Calculated properties

Na₈Si(SO₄)₆ [P-3] was studied in G₀W₀@r2SCAN, where its theoretical band gap by G0W0 equals 9.48 eV.
Al₄O₂(BO₄)(BO₃) [Cmc2₁] was studied in G₀W₀@r2SCAN, where its theoretical band gap by G0W0 equals 8.70 eV.
Within G₀W₀@r2SCAN, ZnGaOF₃ [Pmn2₁] is found to have a theoretical band gap by G0W0 of 5.83 eV.
Within G₀W₀@r2SCAN, BaTh₂(CN₂)₂N₂ [R-3m] is found to have a theoretical band gap by G0W0 of 3.09 eV.
Within G₀W₀@r2SCAN, HgF₂·H₂O [P2₁/m] is found to have a theoretical band gap by G0W0 of 4.63 eV.
Within G₀W₀@r2SCAN, LiTlBaMg(PO₄)₂(SO₄) [P-3] is found to have a theoretical band gap by G0W0 of 4.81 eV.
RbPb₂I₄Br [I4/mcm] (against: water) was studied in G₀W₀@r2SCAN, where its theoretical band gap by G0W0 equals 3.72 eV.
Measurements on MgB7 (Imma) find a band gap of 1.9 eV (single crystal, UV-vis spectroscopy). magnesium heptaboride (MgB₇) [Imma] was studied in G₀W₀@r2SCAN, where its theoretical band gap by G0W0 equals 2.28 eV.
Within G₀W₀@r2SCAN, Na2Sr7O8 [P-3m1] is found to have a theoretical band gap by G0W0 of 5.71 eV.
Within G₀W₀@r2SCAN, RbScO2 [P63/mmc] is found to have a theoretical band gap by G0W0 of 6.00 eV.
Within G₀W₀@r2SCAN, HgP₂ [P6₃/mmc] is found to have a theoretical band gap by G0W0 of 0.72 eV.
Ba₂SrTi₂O₇ [I4/mmm] was studied in G₀W₀@r2SCAN, where its theoretical band gap by G0W0 equals 3.74 eV.
Experimentally, BiOBr (P4/nmm) has a band gap of 2.75 eV. PbFCl-type bismuth(III) oxybromide was studied in G₀W₀@r2SCAN, where its theoretical band gap by G0W0 equals 3.57 eV.
Sr₃As₂S₆ [C2/c] was studied in G₀W₀@r2SCAN, where its theoretical band gap by G0W0 equals 2.41 eV.
Within G₀W₀@r2SCAN, KNa₇Pt₈As₈S₁₆ [P1] (against: InP) is found to have a theoretical band gap by G0W0 of 2.75 eV.
Within G₀W₀@r2SCAN, TlHo₂(AsO₄)₃ [I4₁/a] (remark: 4f levels left out) is found to have a theoretical band gap by G0W0 of 4.05 eV.